| Compound | Space group | Case | Theory | Remark | Result | experimental value |
|---|---|---|---|---|---|---|
| wolframite-type NiMoO4 | P2/c | +2% biaxial strain in the (010) plane, other dimensions held | r²SCAN | not the ground state | maximum local spin moment 1.671 μB; strain energy per atom 10.07 meV/atom; mean in-plane stress σ_∥ (positive = tensile) 7.318 GPa | unstrained NiMoO4 (C2/m): ordered moment = 1.62 μB (for Ni, 1.5 K, neutron powder diffraction) |
| LaMnO6Sb | P312 | - | r²SCAN | - | maximum local spin moment 2.648 μB | - |